DFT results

1. Mg2Zn2S3Te in No. 8, (010)-oriented surface, 6.0 Å thick film: HSE06 calculated minimum direct band gap 3.374 eV
2. In2Ga2S5Se in No. 5, (100)-oriented surface, 9.3 Å thick film: HSE06 (remark: doubtful: the cells may differ in a second way, such as a distortion that only some of them made, so their differences needn't come from the stated change) calculated minimum direct band gap 2.628 eV
3. CsBH4 (cesium borohydride), film with its surfaces parallel to the (001) planes, ~14 Å thick, indexed on the ordered crystal's axes: HSE06 calculated minimum direct band gap 6.631 eV
4. SrNiTeO6 in P312, (11-20) surface, 10.0 Å film: HSE06 (remark: doubtful: the cells may be in different spin or electronic states, so their differences needn't come from the stated change) calculated minimum direct band gap 2.071 eV
5. Al2Si2P3Br3 in No. 157: evGW0@r2SCAN calculated minimum direct band gap 3.651 eV
6. KLiO in No. 64, (001)-oriented surface, 12.8 Å thick film: HSE06 calculated minimum direct band gap 3.252 eV
7. Fr2NbSeBr5 in No. 107: HSE06 calculated minimum direct band gap 2.494 eV
8. Fr2VOF5 in No. 107, (100)-oriented surface, 6.3 Å thick film: HSE06 calculated minimum direct band gap 5.038 eV
9. Na2AgCl3 in No. 139, (100)-oriented surface, 7.8 Å thick film: PBEsol calculated minimum direct band gap 2.327 eV
10. Rb4HfTe4 in No. 121, (110)-oriented surface, 15.7 Å thick film: N12 calculated minimum direct band gap 2.240 eV
11. Cs3RbNa2As2 in No. 156, (11-20)-oriented surface, 5.4 Å thick film: HSE06 calculated minimum direct band gap 0.450 eV
12. PbVO3Cl in Pnma: HSE06 calculated minimum direct band gap 3.551 eV; vs measured: band gap = 2.25 eV (powder, diffuse reflectance)